crystal & space group & case & theory & remark & result & expt. \\
\hline
tetragonal Ti$_{2}$Au & I4/mcm & - & PET-OMat-S (machine-learned potential) & without LO-TO splitting & maximum zone-center phonon frequency (no LO-TO splitting) 253 cm-1 & - \\
hexagonal ZnMoN$_{2}$ & P6$_{3}$/mmc & (0001) plane strained biaxially by +1% & SevenNet-0 (machine-learned potential) & - & strain energy 2.901 meV/atom; average in-plane stress (σ$_{xx}$ + σ$_{yy}$)/2 (tensile > 0) 4.593 GPa & - \\
MgIn2GeN4 & I-42m & - & SevenNet-l3i5 (machine-learned potential) & - & VRH shear modulus G 62.50 GPa; E$_{VRH}$ 162.5 GPa; C$_{11}$ 186.3 GPa; C$_{12}$ 105.2 GPa; C$_{13}$ 114.9 GPa; C$_{33}$ 176.3 GPa & - \\
rhombohedral TiSi$_{3}$C$_{4}$ & R3m & - & revTPSS & - & computed band gap E$_{g}$ 1.12 eV & - \\
monoclinic EuCu$_{2}$Sn$_{2}$ & C2/m & - & HSE06 & - & ΔH$_{f}$ -0.40 eV/atom & - \\
hexagonal Sc$_{2}$AlO & P6$_{3}$/mmc & - & HSE12s & - & C$_{33}$ 221.9 GPa; C$_{44}$ 102.8 GPa; Poisson's ratio (Voigt–Reuss–Hill average) 0.202; polycrystalline longitudinal sound velocity 8.146 km/s; transverse elastic wave velocity in the polycrystal 4.976 km/s; Debye temperature (elastic) 655.8 K & - \\
LiNi2Si & Fm-3m & - & HSE06 & - & cell volume per atom 10.3 Å³ per atom & - \\
tetragonal Ag$_{2}$AuTlTiS$_{4}$ & P-42m & - & PBEsol & - & cell volume per atom 24.4 Å³ per atom & - \\
hcp cobalt & - & - & HISS & doubtful: it relaxed to a cell whose proportions differ from the given one's by over 8% & computed band gap E$_{g}$ 0.00 eV & band gap 0 eV (a metal, no gap) \\
hexagonal Fe$_{3}$InSn$_{2}$ & P6/mmm & - & HSE12s & not the ground state; doubtful; without LO-TO splitting & maximum zone-center phonon frequency (no LO-TO splitting) 244 cm-1 & - \\
MgH2 & Fm-3m & - & LDA & - & cell volume per atom 8.5 Å³ per atom & MgH2 (P42/mnm): volume 10.27 Å³/atom (diffraction) \\
Ge7Si3 & Imm2 & - & PBEsol & - & cell volume per atom 21.9 Å³ per atom & - \\
orthorhombic InCu$_{5}$Sn$_{2}$ & Amm2 & - & HSE06 & doubtful: it includes the strain energy of another functional's geometry & ΔH$_{f}$ 0.06 eV/atom & - \\
tetragonal MgAg$_{2}$SnSe$_{4}$ & I-42m & (100) plane strained biaxially by -0.5% & r2SCAN & - & lowest Γ-point phonon frequency excluding acoustic modes (imaginary reported as negative) 34.29 cm-1 & - \\
W2ZnSi3 & P4mm & - & PET-OMat-S (machine-learned potential) & - & lowest Γ-point phonon frequency excluding acoustic modes (imaginary reported as negative) 113.5 cm-1 & - \\
rhombohedral Rb$_{2}$Na$_{2}$HgAs$_{2}$ & R-3m & lattice fixed to that of K$_{2}$Na$_{2}$HgAs$_{2}$ & evGW@r²SCAN & - & computed band gap E$_{g}$ 2.04 eV & - \\
NbRh2Hg & I4/mmm & - & r²SCAN+SOC & - & ΔH$_{f}$ -0.34 eV/atom & - \\
MnP-type NiSi & Pnma & +2% uniaxial strain along [100] & HSE12 & - & computed band gap E$_{g}$ 0.00 eV & unstrained NiSi (Pnma): band gap 0 eV (a metal, no gap) \\
rhombohedral Ba$_{2}$AgP & R-3m & - & r2SCAN & - & lowest Γ-point phonon frequency excluding acoustic modes (imaginary reported as negative) 55.52 cm-1; average lattice thermal conductivity at room temperature 0.976 W/m-K; basal-plane (⊥ c) lattice thermal conductivity at room temperature 1.073 W/m-K; κ$_{ph}$ ∥ c at room temperature 0.782 W/m-K; Tr(κ$_{L}$)/3 at room temperature with zero isotopic mass variance 0.979 W/m-K & - \\
monoclinic HfZrSe$_{2}$Te$_{2}$ & Cm & (100) plane strained biaxially by +3% & r²SCAN+D3(BJ) & - & lattice parameter a 14.54 Å; cell parameter along the b axis 3.991 Å; lattice parameter c 6.910 Å; density ρ 6.425 g/cm³; mean NN distance 2.763 Å; shortest Zr–neighbor distance in the first coordination shell 2.710 Å & - \\
Rb2AuCl & R-3m & - & SevenNet-0+D3(BJ) (machine-learned potential) & doubtful: it relaxed to a cell whose proportions differ from the given one's by over 8% & cell volume per atom 38.9 Å³ per atom & - \\
tetragonal Sr$_{2}$Ir$_{2}$InSi & P4mm & - & PBEsol & - & cell volume per atom 23.6 Å³ per atom & - \\
Nb4C3N & Fmm2 & - & MACE-MPA-0 (machine-learned potential) & - & incompressibility 316 GPa & - \\
bixbyite indium oxide & - & (001) plane strained biaxially by +1.2% & r2SCAN & - & strain energy 2.917 meV/atom; average in-plane stress (σ$_{xx}$ + σ$_{yy}$)/2 (tensile > 0) 2.943 GPa & - \\